PtCu (P4/mmm)
functional: LDA
volume: 12.9 Å³/atom

Be4Mg3Se2Te5 (R3m)
functional: HSE
volume: 25.1 Å³/atom

Sc2ZnO4 (R3m)
functional: r2SCAN-L
volume: 12.3 Å³/atom

RbSc2F7 (Cmmm)
functional: r2SCAN+D3(BJ)-ATM
volume: 14.2 Å³/atom

SrLi2Te2 (I4/mmm)
functional: r²SCAN
volume: 26.9 Å³/atom

ordered In0.2Al0.8P (I-4)
functional: LDA
volume: 21.0 Å³/atom

Sn4STe3 (C2/m)
functional: GGA-PBEsol
volume: 29.0 Å³/atom

Ti2RhN (R-3m)
functional: PET-OMat-S (machine-learned potential)
volume: 12.5 Å³/atom

Cd2SnSiAs4 (I-42m)
functional: BEEF-vdW
volume: 27.6 Å³/atom

LaLuZrGa2 (I-4m2), at 2 GPa
functional: AM05
volume: 23.4 Å³/atom

Ag2GeTe3 (Cmc21)
functional: HSE
volume: 31.6 Å³/atom

Ti2CoGa (F-43m)
functional: r²SCAN
remark: doubtful
volume: 14.1 Å³/atom

Mo2Pd5Ir (Amm2)
functional: SevenNet-0 (machine-learned potential)
volume: 15.2 Å³/atom

Al4NAs3 (Amm2)
functional: r2SCAN+D3(BJ)
volume: 18.9 Å³/atom

PtAlSi (P4/nmm)
functional: GGA-PBEsol
volume: 16.3 Å³/atom

wurtzite AlP (P63mc)
functional: PBEsol+D3(BJ)
volume: 20.0 Å³/atom

ZrNiCuSi2 (I-4m2)
functional: r²SCAN
volume: 13.9 Å³/atom

AlW2Mo5 (I4/mmm)
functional: PET-OMat-S (machine-learned potential)
volume: 15.8 Å³/atom

Co2HfSi2 (I4/mmm), at 2 GPa
functional: GGA-PBEsol
volume: 12.8 Å³/atom

Au5Cu (P-62m)
functional: r²SCAN
volume: 16.7 Å³/atom

Al2SiS (I-42d)
functional: PET-OMAD-S (machine-learned potential)
volume: 21.5 Å³/atom

ordered Mg0.5Zn0.5S (P3m1), at 2 GPa
functional: r²SCAN
volume: 20.5 Å³/atom

Pb3SnO6 (R-3), at 1.5 GPa
functional: r²SCAN
volume: 14.2 Å³/atom

In2AlGaTe3Se (Cm)
functional: PET-MAD-S 1.6 (machine-learned potential)
volume: 31.3 Å³/atom

CdHgZn3Se5 (Imm2)
functional: LDA
volume: 24.1 Å³/atom

MgGeO3 ilmenite, -1.5% biaxial strain in the (10-10) plane
functional: rigid-ion Morse (force field)
volume: 9.7 Å³/atom
experimental value: unstrained MgGeO3 (R-3): volume = 9.67 Å³/atom (diffraction)

AgAl4Si (P4/mmm)
functional: GGA-PBEsol
volume: 18.1 Å³/atom

InAl2AsSb2 (P3m1)
functional: MS1
volume: 29.2 Å³/atom

Mg4GeSe5 (I4/m)
functional: r²SCAN
volume: 21.0 Å³/atom

RbKLiAs (P21/m)
functional: r²SCAN
volume: 32.0 Å³/atom

PdAuIn (Imma)
functional: BLYP
volume: 23.1 Å³/atom

ScAuCu (Cmcm)
functional: GGA-PBEsol
volume: 16.9 Å³/atom